First-principles data

As measured, Lu3Ni6Si2 (Im-3m) has a = 8.659 Å. With PBE, we obtain for Lu3Ni6Si2 (Im-3m) a unit cell dimension a of 8.653 Å.
Calculations on Nb5Ta3N8 (No. 156) (-2.4% (0001) biaxial strain) with r2SCAN yield a unit cell dimension a of 2.877 Å, a c-axis lattice parameter of 23.26 Å, a density of 11.15 g/cc, an average nearest-neighbor distance of 2.205 Å, a shortest bond length from Ta to its first coordination sphere of 2.201 Å and a longest Ta bond length in the first coordination shell of 2.210 Å.
Measurements on unstrained Zr2CSn (211 MAX phase, P63/mmc) find a = 3.358, c = 14.57 Å. Measurements on unstrained Zr2CSn (P63/mmc) find a density of 7.16 g/cm³. Calculations on Zr2CSn MAX phase (-0.75% (0001) biaxial strain) with r2SCAN yield a unit cell dimension a of 3.354 Å, a c-axis lattice parameter of 14.72 Å, a density of 7.254 g/cc, an average nearest-neighbor distance of 2.507 Å, a shortest bond length from C to its first coordination sphere of 2.308 Å and a longest C bond length in the first coordination shell of 2.308 Å.
Experiment gives MnAl2O4 (Fd-3m) a = 8.258 Å (galaxite, spinel, 298 K, X-ray diffraction) and a density of 4.078 g/cm³ (galaxite, spinel, 298 K, X-ray diffraction). Calculations on MnAl2O4 spinel (Fd-3m) with PBEsol yield a unit cell dimension a of 8.184 Å, a density of 4.190 g/cc and an average nearest-neighbor distance of 1.936 Å.